First-principles data

Q: What does r²SCAN give for FeZn2Al6 in P-62m (-0.5% biaxial strain in the (0001) plane)?
A: The calculated band gap is 0.0 eV.

Task: estimate the evGW0@r²SCAN result for H7NPb2S in Cc, monoclinic.
Answer: calculated band gap 2.7 eV

Task: estimate the HSE06+D3(BJ) result for C18H4Cl4As4S4 in P-1, triclinic (+1.5% uniaxial strain along [001]).
Answer: calculated band gap 1.5 eV

Task: estimate the HSE result for the Nb-Au compound Nb3Au2 in I4/mmm, tetragonal (+1% biaxial strain in the (001) plane).
Answer: calculated band gap 0.0 eV

Task: estimate the HSE06+D3 result for WMo2Se4Te2 in P3m1 (+1.2% uniaxial strain along [11-20]).
Answer: calculated band gap 0.8 eV

Q: What does HSE give for C10Mn2O10 in C2/c, monoclinic?
A: The calculated band gap is 3.8 eV.

Q: What does HSEsol give for Hf5Os4Co in P4/mmm (+1.5% biaxial strain in the (001) plane)?
A: The calculated band gap is 0.0 eV.

Q: What does HSE give for mercury indium arsenide (HgInAs) in C2/m, monoclinic?
A: The calculated band gap is 0.0 eV.

Q: What does GW (G0W0 from HSE06) give for strontium zirconium titanium oxide (Sr3ZrTi2O9) in P-3m1, trigonal?
A: The calculated band gap is 4.3 eV.

Q: What does DFT-LDA give for alpha-PbO2-type germanium oxide (-3% biaxial strain in the (010) plane)?
A: The calculated band gap is 2.0 eV.
When unstrained GeO2 (rutile, P42/mnm) is measured, the band gap is 4.68 eV.

Task: estimate the HSE result for Br2CO4 in Pna21, orthorhombic.
Answer: calculated band gap 3.5 eV

Q: What does PBEsol+DMFT give for S2Se4TiW2 in P3m1, trigonal?
A: The calculated band gap is 0.0 eV.

Q: What does PBEsol+DMFT give for W5MoN6 in P3m1 (-2% biaxial strain in the (0001) plane)?
A: The calculated band gap is 0.0 eV.

Task: estimate the HSE result for Hg5Se4Te4Zn3 in Cm, monoclinic.
Answer: calculated band gap 0.2 eV

Task: estimate the r²SCAN+rVV10 result for TiMo2TaTe8 in Pmm2.
Answer: calculated band gap 0.0 eV

Q: What does r²SCAN give for Ga5In2PSb6 in R3m, rhombohedral (on the lattice of In2Ga5PAs6)?
A: The calculated band gap is 0.0 eV.

Task: estimate the HSE result for Al4CO4 (aluminium tetraoxycarbide) in Cmc21, orthorhombic.
Answer: calculated band gap 5.2 eV

Task: estimate the HSE result for Li3VO4 (trilithium vanadate) in C2/m, monoclinic.
Answer: calculated band gap 2.2 eV
In the lab, Li3VO4 (Pmn21) shows an optical gap of 3.87 eV (single crystal, UV-visible transmission edge).

Task: estimate the r²SCAN result for barium calcium cadmium phosphide (BaCaCdP2) in Cmc21, orthorhombic.
Answer: calculated band gap 1.2 eV

Q: What does r²SCAN+D3(BJ) give for HfZrS2Se2 in C2/m?
A: The calculated band gap is 0.8 eV.

Q: What does GGA-PBEsol give for GeO3Ti in P4mm, tetragonal?
A: The calculated band gap is 1.5 eV.

Task: estimate the GGA-PBEsol result for the Fe-Ir-Al compound FeIr2Al4 in P42/mmc, tetragonal.
Answer: calculated band gap 0.0 eV

Task: estimate the HSE result for magnesium zirconium copper germanide (Mg2ZrCu4Ge) in P4/mmm, tetragonal.
Answer: calculated band gap 0.0 eV

Q: What does HSE give for magnesium tin selenide (MgSnSe2) in P4/mmm, tetragonal?
A: The calculated band gap is 0.0 eV.

Task: estimate the HSE result for vanadium indium aluminum carbide (V4InAlC2) in P-6m2, hexagonal.
Answer: calculated band gap 0.0 eV

Task: estimate the DSH result for AuF6P in F-43m, cubic.
Answer: calculated band gap 6.6 eV

Task: estimate the HSE result for the Mn-Fe-Al compound MnFe4Al3 in P4/mmm, tetragonal (-1% uniaxial strain along [001]).
Answer: calculated band gap 0.0 eV

Task: estimate the DFT-LDA result for the Ti-Mo-Ru-Co compound Ti3MoRu3Co in P4mm, tetragonal (+1% biaxial strain in the (100) plane).
Answer: calculated band gap 0.0 eV

Task: estimate the HSEsol result for Ni2Se4Si in Fd-3m, cubic.
Answer: calculated band gap 0.0 eV

Q: What does HSE give for F2FeO8Sb2V in P-1, triclinic (on the lattice of FeVP2O8F2)?
A: The calculated band gap is 1.0 eV.

Q: What does GGA-PBEsol give for Ta4AuC2As in P-6m2 (+1.6% biaxial strain in the (0001) plane, other dimensions held)?
A: The calculated band gap is 0.0 eV.

Q: What does r²SCAN give for Ca3Mn2N4 in C2/m (spins ferromagnetic)?
A: The calculated band gap is 0.0 eV.